## Zr2FeIn, (110) film, about 9 Å thick (on the ordered crystal's own axes), with Ga for the outermost In
r2SCAN meta-GGA results
calculated bandgap energy: 0.0 eV

## Cs3CdCl5 [I4/mcm], neutral Cs vacancy (10-fold site), calculated in a cell of 36 atoms
HLE16 results
total spin moment m_s of the cell: 1.004 Bohr magnetons
highest spin moment of any atom: 0.193 Bohr magnetons

## Sc8PdCu2 [C2/m]
PET-MAD-S 1.6 (machine-learned potential) results
remark: without LO-TO splitting
maximum zone-center phonon frequency (no LO-TO splitting): 269 cm-1

## Ru6NiAl7 [R-3], Ge atom occupying an Al lattice site (next to 1 Ni and 7 Ru), 1 in every 14 substituted
r2SCAN meta-GGA results
substitution energy: 0.6 eV

## (10-11) Pt2CuIn4 surface [R-3m], film thickness 3.7 Å
BEEF-vdW results
mean density of states in a window of roughly ±0.2 eV centred on E_F: 0.557 states/eV per atom

## Ti3Mo2Zn [P4/mmm]
r2SCAN meta-GGA results
V/N: 16 Å^3/atom

## (11-20) Hf2ZrTiN4 surface [R-3m], film thickness 7.9 Å
PET-MAD-S 1.6 (machine-learned potential) results
surface energy: 2.8 J m-2

## WMoS2Se2 [Pmc21], sheet, 2 layers
HSE06+D3(BJ) results
calculated bandgap energy: 1.8 eV
lab value: WMoS2Se2 (alloy, P63/mmc): optical gap = 1.74 eV (nanostructure, UV-Vis absorbance)